{"compound": "orthorhombic W3GeSi5", "space_group": "Fmm2", "system": "As_Si (next to 1 Ge, 4 Si and 5 W), 1 out of 15", "method": "DFT (PBEsol)", "mean density of states in a window of roughly ±0.4 eV centred on EF [states/eV per atom]": 0.182}
{"compound": "tetragonal PbPdF4", "space_group": "I4/mcm", "system": "Fe_Pd, 1 out of 4", "method": "PBEsol+U", "net spin magnetic moment per cell [Bohr magnetons]": 4, "max. atomic spin moment ms [Bohr magnetons]": 3.796}
{"compound": "monoclinic AsP3", "space_group": "Pm", "system": "two-dimensional (2D) nanosheet, 3 layers thick", "method": "DFT (LDA)", "theoretical Eg [eV]": 0.6}
{"compound": "hexagonal Pd6InSb", "space_group": "P-6m2", "system": "V_Pd^{0} (site 1 of 2), calculated in a cell of 24 atoms", "method": "HSEsol", "mean density of states in a window of roughly ±0.4 eV centred on EF [states/eV per atom]": 0.306}
{"compound": "Ba2SrB2O6", "space_group": "C2/m", "system": "neutral B vacancy, 33-atom cell", "method": "DD-RSH-CAM", "theoretical E_gap (HOMO-LUMO) [eV]": 5.464, "net spin magnetic moment per cell [Bohr magnetons]": 3, "max. atomic spin moment ms [Bohr magnetons]": 1.082}
{"compound": "tetragonal YFeGe", "space_group": "I4/mmm", "system": "(1 0 0) surface, 8.0 Å thick layer", "method": "hybrid DFT (HSE06)", "mean density of states in a window of roughly ±0.2 eV centred on EF [states/eV per atom]": 0.366, "spin polarization ratio near the Fermi energy [%]": 2.88, "max. atomic spin moment ms [Bohr magnetons]": 2.844}
{"compound": "lizardite (Mg3H4Si2O9)", "space_group": "P31m", "system": "two-dimensional (2D) nanosheet, 2 layers thick", "method": "HSE12", "remark": "doubtful", "EA [eV]": 0.6}
{"compound": "monoclinic ordered MoCoGe0.25Si0.75", "space_group": "C2", "method": "DFT (r2SCAN)", "mean density of states in a window of roughly ±0.4 eV centred on EF [states/eV per atom]": 0.651}
{"compound": "monoclinic MnCoPt6Pd2Ni2", "space_group": "Pm", "method": "hybrid DFT (HSE06)", "theoretical Eg [eV]": 0.0}
{"compound": "rhombohedral Sc4PdZnGa2", "space_group": "R-3m", "system": "(11-20) surface, 9.3 Å thick layer", "method": "DFT (r2SCAN)", "γ_surf [J/m^2]": 1.4}
{"compound": "monoclinic Pd8Zn2Sb", "space_group": "C2/m", "system": "(1 1 0) surface, 7.7 Å thick layer", "method": "DFT (r2SCAN)", "WF [eV]": 4.5}
{"compound": "tetragonal MnPd5As", "space_group": "P4/mmm", "system": "Pb_As, 1 out of 4", "method": "r2SCAN+rVV10", "ΔE_sub [eV]": 1.6}
{"compound": "monoclinic HfSSe", "space_group": "P21/m", "method": "r2SCAN+D3(BJ)", "average volume per atom [Å³ per atom]": 24}
{"compound": "La8Al2Ge", "space_group": "C2/m", "method": "DFT (PBEsol)", "theoretical Eg [eV]": 0.0}
{"compound": "GaAl6P3As4", "space_group": "C2/m", "method": "DFT (LDA)", "mean density of states in a window of roughly ±0.4 eV centred on EF [states/eV per atom]": 0.387}
{"compound": "CaWO4", "space_group": "I41/a", "method": "MACE-MPA-0 (machine-learned potential)", "average volume per atom [Å³ per atom]": 14, "lab value": "volume 13.02 Å³/atom (298 K, diffraction)"}
{"compound": "Ag2HgGeSe2Te2", "space_group": "Fmm2", "system": "(110) surface, 9.2 Å film", "method": "DFT (r2SCAN)", "E_vac − E_VBM [eV]": 5.4}
{"compound": "tetragonal Zr8NbMoGa6", "space_group": "I-42m", "method": "hybrid DFT (HSE06)", "average volume per atom [Å³ per atom]": 19}
{"compound": "rhombohedral Ga2SnI6", "space_group": "R3", "system": "two-dimensional (2D) nanosheet, 2 layers thick", "method": "HSE06+D3", "cleavage energy Ecl [J/m^2]": 0.1}
{"compound": "monoclinic ordered AgHg2In0.5Ga0.5Se4", "space_group": "Pm", "method": "DFT (r2SCAN)", "mean separation ⟨d⟩ between indium and its 4 closest neighbors [Å]": 2.605, "mean separation ⟨d⟩ between gallium and its 4 closest neighbors [Å]": 2.445}
{"compound": "monoclinic Y2O3", "method": "hybrid DFT (HSE06)", "theoretical minimum direct energy gap [eV]": 5.841, "lab value": "Y2O3 (cubic, Ia-3): band gap 5.6 eV"}
{"compound": "Ti2RuNiGe2", "space_group": "Pmn21", "method": "PET-OMat-S (machine-learned potential)", "remark": "without LO-TO splitting", "top zone-centre optical mode [cm-1]": 295}
{"compound": "Ag2CuSnSe4", "space_group": "I-4", "method": "r2SCAN+D3(BJ)", "remark": "doubtful: it includes the strain energy of another functional's geometry", "E_form [eV atom⁻¹]": -0.2}
{"compound": "monoclinic ordered In0.75Al0.25Sb", "space_group": "Cm", "system": "Bi_Sb (site 6 of 8), 1 out of 16", "method": "TM", "remark": "doubtful: it includes the strain energy of another functional's geometry", "ΔE_sub [eV]": 0.4}
{"compound": "rhombohedral Ca4Ga2Al", "space_group": "R-3m", "system": "(10-11) surface, 8.7 Å thick layer", "method": "DFT (PBEsol)", "mean density of states in a window of roughly ±0.2 eV centred on EF [states/eV per atom]": 1.216}
{"compound": "monoclinic MgAu5Ag2", "space_group": "C2/m", "system": "Cd_Mg, 1 out of 4", "method": "OFR2", "mean density of states in a window of roughly ±0.4 eV centred on EF [states/eV per atom]": 0.285}
{"compound": "monoclinic Ni3Cu", "space_group": "C2/m", "system": "(0 1 0) surface, 7.4 Å thick layer", "method": "vdW-DF2", "total magnetic moment per atom [μB/atom]": 0.4}
{"compound": "rhombohedral HgAsP", "space_group": "R3m", "method": "mTASK", "hole conductivity effective mass (directional harmonic mean) [m0]": 0.283}
{"compound": "orthorhombic Mn2Fe4CoNi4Pd", "space_group": "Pmm2", "method": "DFT (PBEsol)", "ρ_calc [g/cm^3]": 9.104, "average nearest-neighbour interatomic distance [Å]": 2.437, "unit cell dimension a [Å]": 2.516, "lattice parameter b [Å]": 3.508, "c [Å]": 15.16, "mean separation ⟨d⟩ between nickel and its 12 closest neighbors [Å]": 2.495}
{"compound": "monoclinic TaW2", "space_group": "C2/m", "system": "(0 0 1) surface, 12.1 Å thick layer", "method": "vdW-DF-cx", "remark": "doubtful: it includes the strain energy of another functional's geometry", "γ_surf [J/m^2]": 4.0}
{"compound": "tetragonal CsRbCaCl4", "space_group": "I4mm", "system": "(1 0 0) surface, 10.6 Å thick layer", "method": "DFT (PBEsol)", "γ_surf [J/m^2]": 0.2}
{"compound": "monoclinic In3PAsSb", "space_group": "Pm", "method": "DFT (PBEsol)", "E_form [eV atom⁻¹]": -0.1}